Benchmark for trigonal Se

C11: measured: 18.7 GPa (hexagonal, single crystal, 300 K); 18.6 GPa (trigonal, single crystal, 298 K); 19.8 GPa (single crystal) | calculated: PBE 7.72 GPa; r2SCAN+rVV10 22.8 GPa; r2SCAN 13.47 GPa; PET-OMat-S (machine-learned potential) 8.27 GPa; PET-MAD-S 1.6 (machine-learned potential) 6.42 GPa; LAK 18.11 GPa; r2SCAN+rVV10 and r2SCAN 22.7 GPa; PET-MAD-S 1.6+D3(BJ) (machine-learned potential) 14.71 GPa; MS2 9.42 GPa; PET-OMat-S+D3(BJ) (machine-learned potential) 34.61 GPa
C12: measured: 7.1 GPa (hexagonal, single crystal, 300 K); 6.6 GPa (at room temperature, on a single crystal) | calculated: PET-OMat-S+D3(BJ) (machine-learned potential) 10.23 GPa; PET-MAD-S 1.6 (machine-learned potential) 2.09 GPa; MS2 3.2 GPa; r2SCAN+rVV10 and r2SCAN 8.5 GPa; PET-OMat-S (machine-learned potential) 2.34 GPa; PET-MAD-S 1.6+D3(BJ) (machine-learned potential) 4.55 GPa; r2SCAN+rVV10 7.9 GPa; LAK 8.49 GPa; r2SCAN 5.41 GPa; PBE 2.54 GPa
Bulk modulus: measured: 8.3 GPa (298 K); 9.1 GPa (hexagonal, 298 K) | calculated: MACE-MPA-0 (machine-learned potential) 13.35 GPa; MS2 10.89 GPa; PET-OMat-S+D3(BJ) (machine-learned potential) 25.08 GPa; r2SCAN+rVV10 20.5 GPa; PET-MAD-S 1.6+D3(BJ) (machine-learned potential) 12.69 GPa; LAK 17.06 GPa; PET-OMat-S (machine-learned potential) 8.4 GPa; r2SCAN 14.24 GPa; r2SCAN+D3(BJ) 19.34 GPa; MACE-MPA-0+D3(BJ) (machine-learned potential) 20.65 GPa; PBE 9.65 GPa; rev-vdW-DF2 24.25 GPa; PET-MAD-S 1.6 (machine-learned potential) 7.74 GPa
Electronic dielectric constant: measured: 13.3 (along c, 298 K, crystalline); 6.6 (in the basal plane, crystalline, infrared) | calculated: r2SCAN+rVV10 shifted to the HSE06 gap 10.3; r2SCAN and r2SCAN+rVV10 10.7; HSE06 9.25; r2SCAN+rVV10 and r2SCAN 10.7; r2SCAN 10.53
Young's modulus: measured: 23.4 GPa (hexagonal, isotropic average of single-crystal elastic constants, ultrasonics); 24 GPa | calculated: r2SCAN+D3(BJ) 27.53 GPa; MACE-MPA-0+D3(BJ) (machine-learned potential) 19.41 GPa; r2SCAN+rVV10 29 GPa; r2SCAN 19.66 GPa; PET-OMat-S+D3(BJ) (machine-learned potential) 37.08 GPa; PET-MAD-S 1.6+D3(BJ) (machine-learned potential) 19.89 GPa; MS2 16.39 GPa; PET-MAD-S 1.6 (machine-learned potential) 11.62 GPa; PBE 15.91 GPa; rev-vdW-DF2 38.95 GPa; PET-OMat-S (machine-learned potential) 15 GPa; MACE-MPA-0 (machine-learned potential) 13.56 GPa; LAK 20.94 GPa